DFT results

PBEsol gives GeZrTi2O8 (I-4m2) a volume of 11.6 Å³/atom.
r²SCAN gives IrNi₆PtSi₈ (Pm, no. 6) (remark: doubtful: it includes the strain energy of another functional's geometry) a formation energy of -0.53 eV/atom.
PBE+D3 gives BCl₂KO₃Zn₂ (R32, no. 155) (under biaxial strain of +1.6% in the (0001) plane, other dimensions fixed) a computed band gap of 3.85 eV. Experiment gives unstrained BCl2KO3Zn2 (R32) an optical gap of 6.42 eV (UV absorption edge).
LDA+SOC gives CNTaZr (P3m1, no. 156) (under uniaxial strain of -1.2% in the [11̄00] direction) a density of states within about 0.2 eV of the Fermi level of 0.687 states/eV per atom and a mean Fermi velocity of 3.021 10⁵ m/s.
PBE predicts that Hf₂MoN₄Nb (P3m1, no. 156) (biaxially strained by -1.6% in the (0001) plane) has a lattice constant a of 2.958 Å, a lattice constant c of 11.64 Å, a density of 11.33 g/cm³, a mean distance to the nearest neighbour of 2.235 Å, a shortest distance from Hf to its first shell of neighbours of 2.259 Å and a longest distance from Hf to its first shell of neighbours of 2.271 Å.
MACE-MPA-0 (machine-learned potential) predicts that Co₄Fe₃Ni₅ (P2/m, no. 10) has a shear modulus (Hill average) of 91.17 GPa, a Young's modulus (Hill average) of 235.7 GPa, a Poisson's ratio (Hill average) of 0.292, a longitudinal speed of sound in a polycrystal of 6.016 km/s, a transverse speed of sound in a polycrystal of 3.258 km/s and an elastic Debye temperature of 483.4 K.
PBEsol gives Al₃Pt (R3̄m, no. 166) a density of states within about 0.2 eV of the Fermi level of 0.328 states/eV per atom and a mean Fermi velocity of 6.182 10⁵ m/s.
PBEsol gives La₃Pb₇ (Cmmm, no. 65) a formation energy of -0.54 eV/atom.
PBEsol predicts that Lu2HgS4 (Fd-3m) has a Poisson's ratio (Hill average) of 0.355, a longitudinal speed of sound in a polycrystal of 3.897 km/s, a transverse speed of sound in a polycrystal of 1.846 km/s and an elastic Debye temperature of 215.5 K.
rev-vdW-DF2 gives MgO₂Pb (P4mm, no. 99) a computed band gap of 1.77 eV.
HSE06 gives Al₂LaO₆Y (R32, no. 155) (under uniaxial strain of -2.4% in the [0001] direction) a computed smallest direct gap of 6.211 eV.
PET-OMat-S (machine-learned potential) predicts that K2OsBr6 (Fm-3m) (+1% uniaxial strain along [001]) has a volume of 32.7 Å³/atom. In the lab, unstrained K2OsBr6 (Fm-3m) shows a volume of 30.35 Å³/atom (diffraction).
PBE gives a two-dimensional crystal of SeTe₃W₂ (+3% in-plane uniaxial strain perpendicular to the shortest lattice vector) an energy relative to the unstrained cell of 8.289 meV/atom and a uniaxial stress, positive in tension of 2.537 N/m.
SevenNet-l3i5 (machine-learned potential) gives layered Cs₃I₉Sb₂ (biaxially strained by +2.4% in the (0001) plane) an energy relative to the unstrained cell of 1.584 meV/atom and a mean in-plane stress, positive in tension of 0.196 GPa.
mBJ gives Al₄CdO₈Zn (F4̄3m, no. 216) a computed smallest direct gap of 4.908 eV.
PBEsol gives S₄SnTa (Cmmm, no. 65) a density of states within about 0.2 eV of the Fermi level of 0.281 states/eV per atom.
MS2 predicts that CrMo₅N₈W₂ (Pm, no. 6) (under uniaxial strain of -2% in the [010] direction) has a density of states within about 0.4 eV of the Fermi level of 0.383 states/eV per atom.
SevenNet-l3i5 (machine-learned potential) predicts that zinc-blende CdS (F4̄3m, no. 216) has a longitudinal speed of sound in a polycrystal of 4.013 km/s, a transverse speed of sound in a polycrystal of 1.829 km/s and an elastic Debye temperature of 206.7 K. When CdS (P63mc) is measured, the longitudinal speed of sound is 4.25 km/s (single crystal, low temperature, resonant Brillouin scattering). When CdS (wurtzite, P63mc) is measured, the transverse speed of sound is 1.84 km/s and the Debye temperature is 220 K.
PET-OMat-S (machine-learned potential) gives K2NiF4-type La₂NiO₄ (pressurized to 2 GPa) a volume of 14.4 Å³/atom. As measured, La2NiO4 (I4/mmm) at ambient pressure has a volume of 13.61 Å³/atom (diffraction).
MACE-MPA-0 (machine-learned potential) predicts that Y2PCl3 (P4/mmm) (+1.5% biaxial strain in the (100) plane, other dimensions held) has an energy relative to the unstrained cell of 5.488 meV/atom and a mean in-plane stress, positive in tension of 2.030 GPa.
r²SCAN+rVV10 gives BaCaO₆Zr₂ (Pmm2, no. 25) (remark: doubtful: it includes the strain energy of another functional's geometry) a formation energy of -3.63 eV/atom.
r²SCAN predicts that Hf₂IrSi₄Ti (Pm, no. 6) (under uniaxial strain of -0.75% in the [010] direction) has a density of states within about 0.2 eV of the Fermi level of 0.402 states/eV per atom, an energy relative to the unstrained cell of 0.443 meV/atom and a uniaxial stress, positive in tension of -1.274 GPa.
PBE gives O₃RuSr (Imma, no. 74) a lattice constant a of 5.573 Å, a lattice constant b of 7.885 Å, a lattice constant c of 5.667 Å, a density of 6.313 g/cm³ and a mean distance to the nearest neighbour of 2.103 Å. Measurements on O3RuSr (orthorhombic, Pnma) find a density of 6.484 g/cm³.
SCAN gives HfN₂Ru₂Ti (P4mm, no. 99) a computed band gap of 0.00 eV.